Computed values

Ta5In [C2/m], Zr substitutional on Ta (site 1 of 3), 1-in-20 replacement
functional: r2SCAN+SOC
remark: doubtful: it includes the strain energy of another functional's geometry
substitution energy E_sub: -0.1 eV

Al2PAs [R3m], neutral As vacancy (site 1 of 4), 48-atom cell
functional: GGA-PBEsol
remark: doubtful: the moment doesn't fit the electron count, so bands are partly filled on this k-mesh
net spin magnetisation per cell: 0.763 μ_B
largest single-site spin moment (m_max): 0.059 μ_B

CsBrF6 (cesium hexafluorobromate) [R-3m]
functional: PET-MAD-S 1.6 (machine-learned potential)
V/N: 18 Å3/atom
observed: CsBrF6 (R-3): volume 17.48 Å³/atom (diffraction)

Sr5SSe4 [I4/mmm], (100) surface, 6.5 Å film
functional: rMS-RPBEl
EA: 2.0 eV

KLi2LuSb2 [P-3m1]
functional: r2SCAN meta-GGA
theoretical largest E_g near the Fermi energy: 0.954 eV
theoretical occupied-unoccupied gap: 0.954 eV

IrO2 [P42/mnm], Se substituting for Ir, 12.5% Se
functional: HSE06 hybrid DFT
DOS near E_F (about ±0.4 eV): 0.335 states/eV per atom

VCrIr6 [P-6m2], neutral vanadium-on-Ir antisite (site 1 of 2), vs. pure elements, 24 atoms/cell
functional: SCAN
remark: doubtful: it includes the strain energy of another functional's geometry
ΔE_f: -0.3 eV

Fe4Pt3Ni [P4/mmm], (110) slab, d_slab = 5.6 Å
functional: GGA-PBEsol
⟨d_NN⟩: 2.540 angstrom
slab thickness between the outermost nuclei: 3.793 angstrom
minimum nearest-neighbour distance: 2.374 angstrom

Mn4GaAl [Cmmm], (100) slab, d_slab = 7.8 Å
functional: r2SCAN meta-GGA
remark: doubtful
⟨d_NN⟩: 2.449 angstrom
slab thickness between the outermost nuclei: 7.646 angstrom
minimum nearest-neighbour distance: 2.399 angstrom

SrPtPdO6 [P312]
functional: GGA-PBEsol
theoretical band gap: 0.0 eV

NbW4CrN6 [P-6m2], neutral N monovacancy (next to 6 W), supercell of 48 atoms
functional: r2SCAN meta-GGA
remark: not the ground state
average outward relaxation of the first-neighbor shell around the defect: -0.036 angstrom

Sc3SbSe2 [C2/c], (010) slab, d_slab = 5.9 Å
functional: HSE06 hybrid DFT
theoretical band gap: 0.0 eV

hexagonal YH3O3 [P63/m], Sr substituting for Y, 1 in 4
functional: GGA-PBEsol
remark: doubtful: the cell isn't fully relaxed
net spin magnetisation per cell: 0.708 μ_B
largest single-site spin moment (m_max): 0.028 μ_B

Th3Sb4 [I-43d], neutral Th vacancy, 28-atom cell, Sb-rich
functional: GGA-PBEsol
remark: doubtful
ΔE_f: 1.7 eV

Ge3SeTe2 [P3m1]
functional: GGA-PBEsol
remark: without LO-TO splitting
top zone-centre optical mode: 184 1/cm

HfNbAu [P4/nmm], (100) slab, d_slab = 5.1 Å
functional: SevenNet-0 (machine-learned potential)
γ_surf: 1.9 J m-2

Zr2TiSn2Se10 [P3m1], neutral Sn monovacancy (site 2 of 2), vs. pure elements, 45 atoms/cell
functional: r2SCAN+D3(BJ)
ΔE_f: 3.0 eV

TaMoS3Se [Cm], nanosheet, 2-layer
functional: HSE06+D3(BJ)
remark: doubtful
work function Φ: 6.0 eV

SnZnSe2 [P63mc], nanosheet, 2-layer
functional: r2SCAN-L
remark: doubtful
ionization potential (IP): 6.3 eV

Cd5S4Se [I-4], (100) slab, d_slab = 18.6 Å
functional: HSE06 hybrid DFT
theoretical E_g^dir: 1.677 eV

NaAgAlBS4 [C2]
functional: HSE06 hybrid DFT
strong-absorption onset (α = 10 μm⁻¹): 4.252 eV
reflectance R at λ = 589 nm: 16.97 %
refractive index at 589 nm: 2.401
589 nm extinction coefficient: 0.000
refractive index at 193 nm: 2.936
193 nm extinction coefficient: 1.592

SrMnZrN3 [P21/m]
functional: GGA-PBEsol
polycrystalline longitudinal sound velocity: 5.987 km s⁻¹
speed of sound (shear waves, polycrystal): 3.479 km s⁻¹
Debye temperature derived from elastic moduli: 472.7 K

cubic perovskite SrFeO3 [Pm-3m]
functional: LDA+SOC
DOS near E_F (about ±0.4 eV): 0.285 states/eV per atom
largest single-site spin moment (m_max): 2.629 μ_B
maximum absolute local orbital moment: 0.022 μ_B
observed: ordered moment 2.7 μB (cubic perovskite, for Fe, 77 K, stoichiometric, helical order)

AgNCO [P21/m], sheet, 3 layers
functional: r2SCAN+D4
theoretical E_g^dir: 3.555 eV

TaNbNi [Fmmm]
functional: BEEF-vdW
DOS near E_F (about ±0.4 eV): 1.030 states/eV per atom

Ir3Sn4 [R-3m], (10-11) slab, d_slab = 10.7 Å
functional: rev-vdW-DF2
remark: doubtful
DOS near E_F (about ±0.2 eV): 0.530 states/eV per atom

TaCo2Ni, (0001) surface slab, slab thickness of about 12 Å, indexed in the ordered cell, Co atoms nearest the surface replaced with Ir
functional: r2SCAN meta-GGA
DOS near E_F (about ±0.2 eV): 0.676 states/eV per atom
spin polarization near E_F: -22.99 %
largest single-site spin moment (m_max): 0.732 μ_B

Sn7Ge4Si [P3m1]
functional: optB88-vdW
DOS near E_F (about ±0.4 eV): 0.136 states/eV per atom

IrCo4Ag3 [P3m1], (11-20) slab, d_slab = 4.0 Å
functional: BLYP
remark: doubtful: it includes the strain energy of another functional's geometry
γ_surf: 1.2 J m-2

KPtF6 (potassium hexafluoroplatinate(V)), (11-20) surface slab, around 7 angstroms thick, outermost fluorine swapped out for chlorine
functional: AM05
work function Φ: 6.8 eV

Al2SeSTe [Cc]
functional: r2SCAN meta-GGA
remark: doubtful
average electron effective mass: 0.45 mₑ

Rb2Cu2STe [Amm2], N substitutional on S, 1-in-6 replacement
functional: HSE06 hybrid DFT
theoretical largest E_g near the Fermi energy: 1.805 eV
theoretical occupied-unoccupied gap: 1.805 eV
net spin magnetisation per cell: 1 μ_B
largest single-site spin moment (m_max): 0.570 μ_B